Calculated properties

Formula  Symmetry  System  experiment  Theory  Remark  Volume per atom [A^3/atom]
orthorhombic Rb2Pd3S4  Fddd, no. 70  -  -  MACE-MPA-0 (machine-learned potential)  -  26.2
SiO2  I-42d  -  SiO2 (P3221): volume = 12.58 Å³/atom (298 K, diffraction)  PET-OMat-S+D3(BJ) (machine-learned potential)  -  14.7
Co2ZrWO8  Amm2  -  -  PET-OMat-S (machine-learned potential)  not the ground state  13.7
monoclinic ordered Si0.5Sn0.5  Cm, no. 8  (001) plane strained biaxially by -1.5%  -  GFN1-xTB (tight binding)  -  26.1